Computed values

Y4TeS2 (space group R-3m, #166) / DFT (r2SCAN) / bulk elastic modulus 72 GPa
YRhGa(201) surface (space group Pnma, #62) / DFT (r2SCAN) / surface formation energy 1.46 J m-2
CaMg7Ni16O32 (space group I-42m, #121) / r²SCAN+U / modulus of rigidity 56 GPa / Young's modulus of elasticity 151 GPa
Ti2MoZn (space group P4/mmm, #123) / DFT (r2SCAN) / lowest formation energy of an AB + BA antisite defect pair 0.53 eV
SrNi2(AsO4)2 (space group R-3) / the filling of voids (a learned potential's choice of filling) / lithium uptake in atoms per formula unit 2
Zn2GaO2N (space group Cmc21), interstitial Na / the study of a defect (r²SCAN, against HSE06's band edges) / E_form (mid-gap Fermi level, growth conditions favoring the defect) 1.91 eV / ΔEf of the interstitial (EF at mid-gap, μ of the pure element) 0.64 eV
Sr7Cu16ZnO24 (space group Cm) / r²SCANh / mass density 5.56 g/cm3 / energy above the lowest-energy combination of other phases 46 meV/atom
Sr2NiTeO6 (space group P21/c) / r²SCAN+U / ΔEf -2.23 eV/atom
B (space group Pnnm, #58) / r²SCAN+rVV10 / modulus of rigidity 249 GPa / Young's modulus of elasticity 547 GPa; vs experiment: B (phase not stated): shear modulus 201 GPa (ceramic, ultrasonic velocity), Young's modulus 441 GPa (approximate)
Gd2ZrO5 (space group Pnma, #62) / DFT (r2SCAN) / mean atomic volume 14.1 Å^3/atom
Ba3Au3Zn2 (space group Cmcm, #63) / DFT (r2SCAN) / ΔEf -0.61 eV/atom
KAgMg2F6 (space group P4/mmm, #123) / hybrid DFT (HSE06) / calculated band-gap energy 5.30 eV
Cd4SeS3(010) surface (space group Pmn2_1, #31) / r²SCAN+rVV10 / ionization potential 6.09 eV
AgZn2BO4 (space group I-42m) / DFT (r2SCAN) / elongation of the equilibrium crystal shape 1 / flatness of the equilibrium crystal habit 1.11 / area fraction of the dominant facet family in the Wulff shape 42 % / weighted surface energy γ̄ (Wulff shape) 0.925 J m-2 / E_form (5 nm NP) -1.549 eV/atom / sphericity Ψ of the equilibrium particle shape 0.92
MgZnS2(112) surface (space group P-4m2, #115) / the study of adsorption in HSE06+D4 (starting from r²SCAN+rVV10's structures) / ΔE_O* (HSE06+D4) 1.55 eV / ΔE_S* (HSE06+D4) 0.54 eV / oxygen adsorption energy minus sulfur adsorption energy using HSE06 with the D4 dispersion correction 1.017 eV
HfIn (space group P4/mmm), (101) surface / DFT (r2SCAN) / surface formation energy 1.33 J m-2
SnGe2Si (space group I-42d, #122) / derived from HSE06, and from the study of doping limits (r²SCAN, against HSE06's band edges) / energy span from the hole-doping limit to the electron-doping limit 2.67 eV
VCrGeC (space group P-3m1, #164) / DFT (PBEsol) / calculated band-gap energy 0.00 eV
Mn31CrN32 (space group I4/mmm, #139) / DFT (r2SCAN) / max. atomic moment 3.44 μB / saturation magnetization 0.01 T / absolute DOS spin polarization at EF 3 % / energy of the lowest non-ferromagnetic order relative to the ferromagnetic state -124 meV per magnetic atom
K3Ta(O2)4 (space group I-42m) / hybrid DFT (HSE06) / maximum IR mode intensity calculated with HSE06 594 km/mol per formula unit / volume-normalized sum of all IR mode intensities calculated with HSE06 12.79 km/mol per Å³ / relative contribution of the most intense peak to the total infrared intensity at the HSE06 level 25 % / HSE06 maximum zone-center phonon frequency without the non-analytical term correction 955 cm⁻¹; vs experiment: highest zone-centre phonon 833 cm⁻¹ (powder, room-temperature Raman)
CuAlO2 (space group R-3m) / DFT (r2SCAN) / mean atomic volume 9.2 Å^3/atom; vs experiment: volume 10.04 Å³/atom (diffraction)
Zn8PdSc15O32 (space group C2/m) / DFT (r2SCAN) / modulus of rigidity 76 GPa / Young's modulus of elasticity 197 GPa
Hf8C5 (space group R-3m, #166) / DFT (r2SCAN) / bulk elastic modulus 178 GPa
NbW7(110) surface (space group Im-3m, #229) / the study of adsorption in HSE06 (starting from r²SCAN's structures) / ΔE_ads(CO) at the HSE06 level -2.338 eV